Calculated properties

hexagonal SrMg6In4 [P-6m2, no. 187]; r²SCAN+rVV10; bulk modulus 43 GPa
tetragonal Sc3In2Ga [P4/mmm, no. 123]; r2SCAN meta-GGA; bulk modulus 75 GPa
orthorhombic La2Cu9In3 [Pnnm, no. 58]; r2SCAN meta-GGA; bulk modulus 99 GPa
WC-type NbN; DFT (PBEsol); bulk modulus 339 GPa; vs measured: NbN (hexagonal epsilon-NbN, P63/mmc): bulk modulus 373.3 GPa (ceramic, 300 K, ultrasonic interferometry)
rhombohedral Li3AgSn [R3m, no. 160]; r²SCAN+rVV10; bulk modulus 41 GPa
orthorhombic DyPtGa2 [Cmcm, no. 63]; r2SCAN meta-GGA; bulk modulus 120 GPa
PbGe2O6 [P42/mnm]; r2SCAN meta-GGA; bulk modulus 205 GPa
monoclinic Mn7Ru3 [P2_1, no. 4]; r2SCAN meta-GGA; bulk modulus 126 GPa
trigonal ScSiS3 [P-31m, no. 162]; r2SCAN meta-GGA; bulk modulus 24 GPa
Zn2Ga2O5 [R3m]; r2SCAN meta-GGA; bulk modulus 184 GPa
trigonal K2NaCl3 [P-3m1, no. 164]; r2SCAN meta-GGA; bulk modulus 21 GPa
trigonal KPt2Se3 [P-3m1, no. 164]; r2SCAN meta-GGA; bulk modulus 29 GPa